Formula & Space group & Case & experiment & Functional & Electron effective mass m* [mₑ] \\
\hline
Ga3BP4 & P-43m & - & - & GLLB-SC & 0.27 \\
GaAlN2 & R3m & at 4.5 GPa & - & PBEsol+SOC & 0.23 \\
PbSb2O6 & P-31m & - & - & GGA-PBEsol & 0.40 \\
zinc-blende cadmium(II) selenide & - & +2.4% equibiaxial strain in (111), other strain components zero & CdSe (F-43m): electron mass 0.119 m_e (film, doped, 10.5 nm, 4.2 K, cyclotron resonance) & LDA & 0.04 \\